Calculated properties

With PBE, we obtain for orthorhombic LaTiNO₂ [Pmma] (P = 15 GPa) an average volume per atom of 11.6 A^3/atom.
With GFN1-xTB (tight binding), we obtain for 2H-indium(III) arsenide (-1.5% equibiaxial strain in (0001)) an average volume per atom of 27.6 A^3/atom. In experiments on unstrained InAs (F-43m), the volume is 27.79 Å³/atom (diffraction).
With PET-OMAD-S (machine-learned potential), we obtain for tetragonal Na₄IrO₄ [I4/m] an average volume per atom of 13.2 A^3/atom.
With r2SCAN, we obtain for trigonal Zr₂Pb₄C₃Ge₃ [P3m1] an average volume per atom of 22.8 A^3/atom.
With GFN1-xTB (tight binding), we obtain for trigonal GeSi₃C₃Sn [P3m1] (P = 3 GPa) an average volume per atom of 13.9 A^3/atom.
Calculations on hexagonal cadmium(II) sulfide [P6₃mc] (P63mc before relaxation) with PET-MAD-S 1.6 (machine-learned potential) yield an average volume per atom of 25.4 A^3/atom. Experiment gives CdS (F-43m) a volume of 24.81 Å³/atom (diffraction).
Calculations on orthorhombic Al₄PSb₂As [Pmm2] (P = 2 GPa) with PET-MAD-S 1.6 (machine-learned potential) yield an average volume per atom of 24.6 A^3/atom.
Calculations on InBSb2 [R3m] (at 4.5 GPa) with optB88-vdW yield an average volume per atom of 25.3 A^3/atom.
Calculations on monoclinic HfTiSi₂O₈ [Pm] (-2% equibiaxial strain in (001)) with PBE yield an average volume per atom of 9.6 A^3/atom.
With PET-OMAD-S (machine-learned potential), we obtain for InAl5N6 [Cm] (-0.5% uniaxial strain along [100]) an average volume per atom of 11.2 A^3/atom.
Calculations on Pb2Si3C4Ge [P3m1] (+0.75% biaxial strain in the (0001) plane) with rev-vdW-DF2 yield an average volume per atom of 15.3 A^3/atom.
With MACE-MPA-0 (machine-learned potential), we obtain for rhombohedral CaMg [R3̄m] (R3̄m atomic arrangement) an average volume per atom of 32.7 A^3/atom.
With PBE, we obtain for trigonal Zn₆SeSTe₄ [P3] an average volume per atom of 27.1 A^3/atom.
Calculations on tetragonal lead hafnium oxide [P4mm] with r2SCAN yield an average volume per atom of 14.1 A^3/atom. Experiment gives PbHfO3 (Pbam) a volume of 14.10 Å³/atom (100 K, diffraction).
Calculations on tetragonal WCu [P4/nmm] with PBE yield an average volume per atom of 14.4 A^3/atom.
Calculations on orthorhombic Cs₂CoSe₂ [Ibam] (-0.8% equibiaxial strain in (100)) with PET-OMat-S (machine-learned potential) (remark: not the ground state) yield an average volume per atom of 35.5 A^3/atom.
Calculations on orthorhombic SrCaNi₅Zn₅ [Cmm2] (under uniaxial strain of -3% in the [100] direction) with PBE yield an average volume per atom of 15.8 A^3/atom.
Calculations on tetragonal PbTiO3 [P4mm] with PBEsol (remark: doubtful) yield an average volume per atom of 12.6 A^3/atom. As measured, it has a volume of 12.63 Å³/atom (diffraction).
Calculations on tetragonal ScCoTe [P4₂/mmc] with SevenNet-l3i5 (machine-learned potential) yield an average volume per atom of 19.4 A^3/atom.
Calculations on 8H-SiC [P63mc] (+1% uniaxial strain along [1-100]) with Vashishta (force field) yield an average volume per atom of 10.4 A^3/atom. In the lab, unstrained SiC (8-layer polytype, P63mc) shows a volume of 10.34 Å³/atom (diffraction).
Calculations on rhombohedral Ni3Se2 [R32] (-1% biaxial strain in the (0001) plane) with PBEsol yield an average volume per atom of 14.3 A^3/atom. In the lab, unstrained Ni3Se2 (R32) shows a volume of 15.21 Å³/atom (diffraction).
Calculations on hexagonal GST147 [P3̄m1] (under uniaxial strain of -1% in the [0001] direction) with rev-vdW-DF2 yield an average volume per atom of 31.5 A^3/atom.
Calculations on SbAs [R3m] with MACE-MPA-0 (machine-learned potential) (remark: doubtful: it relaxed to a cell whose proportions differ from the given one's by over 8%) yield an average volume per atom of 27.3 A^3/atom. Measurements on SbAs (R-3m) find a volume of 25.35 Å³/atom (diffraction).
Calculations on trigonal niobium subcarbide [P3̄m1] with PBEsol yield an average volume per atom of 13.8 A^3/atom.